DFT results

Zr5SiSb3 (space group P63/mcm) | r²SCAN | computed energy gap 0.0 eV
Ag4Mn3O8 (space group R32) | HSE06 | computed energy gap 2.1 eV
GaInS3 (space group Cmc21) | r²SCAN+rVV10 | computed energy gap 2.2 eV [measured: GaInS3 (P61): band gap 2.73 eV (imaging spectroscopic ellipsometry)]
BaO3Se (space group P21/m) | DD-r²SCANH with spin-orbit coupling | computed energy gap 6.7 eV
Lu2TiO5 (space group Cmcm) | HSE06 | computed energy gap 4.8 eV
CaO4Te (space group Pbcn) | G0W0 with spin-orbit coupling | computed energy gap 5.4 eV
BO4Ta (space group I41/amd) | r²SCAN+rVV10 | computed energy gap 4.1 eV
braunite Mn7O12Si | r²SCAN+U | computed energy gap 0.6 eV